DFT results

MACE-MPA-0 (machine-learned potential) run on Ga₄Pt₄MgCaBa₂ (space group C2/m, monoclinic) finished: volume = 22.8 Å^3/atom
DFT-HSE06 run on Rh₄IrV (space group Cmmm, orthorhombic) finished: volume = 13.4 Å^3/atom
optPBE-vdW run on ZnMg₂O₃ (space group P2/m, monoclinic) finished: volume = 9.8 Å^3/atom
SevenNet-l3i5 (machine-learned potential) run on VTa₂O₆ (space group C2/m, monoclinic) finished: volume = 13.0 Å^3/atom [observed: VTa2O6 (P42/mnm): volume 11.05 Å³/atom (diffraction)]
PET-OMAD-S (machine-learned potential) run on Pb₂GeSe₃ (space group C2/m, monoclinic) finished: volume = 26.1 Å^3/atom
DFT-PBEsol run on CoMoTiHf (space group F-43m, cubic) finished: volume = 15.1 Å^3/atom
SevenNet-l3i5 (machine-learned potential) run on CdZn₂O₃ (space group Cmc2₁, orthorhombic) finished: volume = 13.8 Å^3/atom
EAM (force field) run on Cu₂Pt₃ (space group C2/m, monoclinic) finished: volume = 13.7 Å^3/atom
DFT-r2SCAN run on Hg₄S₃Te (space group Pmn2₁, orthorhombic) finished: volume = 28.3 Å^3/atom
DFT (LDA) run on niobium(IV) telluride (NbTe₂) (space group Cm, monoclinic) finished: volume = 25.0 Å^3/atom [observed: NbTe2 (C2/m): volume 26.20 Å³/atom (diffraction)]
DFT-PBEsol run on NiMg₂O₄ (space group Cmmm, orthorhombic) finished: volume = 10.0 Å^3/atom
DFT-r2SCAN run on Cu₂SiTe₃ (space group Cc, monoclinic) finished: volume = 26.0 Å^3/atom
PET-OMat-S+D3(BJ) (machine-learned potential) run on Ba₄As₂Se (space group Fd-3m, cubic) finished: volume = 45.1 Å^3/atom
DFT-HSE06 run on scandium orthoniobate (ScNbO₄) (space group C2/m, monoclinic) finished: volume = 13.6 Å^3/atom
PET-OMat-S (machine-learned potential) run on Ga₃Ag₃Mg (space group R-3, rhombohedral) finished: volume = 20.0 Å^3/atom
DFT-HSE06 run on Sc₆GeTe₂S₃ (space group C2, monoclinic) finished: volume = 20.7 Å^3/atom
HISS+SOC run on PdPt₂Ca₄ (space group R-3m, rhombohedral) finished: volume = 24.5 Å^3/atom
DFT-HSE06 run on CoTi₃Hf₃Sb₂ (space group P-62m, hexagonal) finished: volume = 18.9 Å^3/atom
DFT-r2SCAN run on HgBe₃Te₄ (space group P-43m, cubic) finished: volume = 25.6 Å^3/atom
DFT-PBEsol run on InAlAg₂La (space group P4/mmm, tetragonal) finished: volume = 22.3 Å^3/atom
PET-OMat-S (machine-learned potential) run on SnCdPbS₃ (space group P3m1, trigonal) finished: volume = 24.2 Å^3/atom
rVV10 run on Nb₂PdSe₃S₃ (space group Cm, monoclinic) finished: volume = 21.5 Å^3/atom
r²SCAN+D3(BJ) run on Nb2In5 (space group P4/mbm) finished: volume = 21.3 Å^3/atom
DFT-HSE06 run on AZTS (Ag₂ZnSnS₄) (space group I-42m, tetragonal) finished: volume = 23.2 Å^3/atom
vdW-DF3-opt2 run on FeSc₂SiGe (space group C2/m, monoclinic) finished: volume = 16.3 Å^3/atom
DFT (LDA) run on Hg₃BeS₄ (space group Amm2, orthorhombic) finished: volume = 21.5 Å^3/atom
DFT-r2SCAN run on Fe₃Sr₂BaO₉ (space group P-3m1, trigonal) finished: volume = 11.6 Å^3/atom
HSE06+D3 run on ZnPbTe₂ (space group P3m1, trigonal) finished: volume = 35.1 Å^3/atom
DFT-r2SCAN run on Ta3Nb2Fe (space group Cmmm) finished: volume = 16.9 Å^3/atom
DFT-HSE06 run on scheelite-type lithium scandium tetrafluoride finished: volume = 10.5 Å^3/atom
DFT-r2SCAN run on BiCuBaSe₃ (space group P2₁/m, monoclinic) finished: volume = 28.3 Å^3/atom
DFT-r2SCAN run on NbCoP (space group P-62m) finished: volume = 12.7 Å^3/atom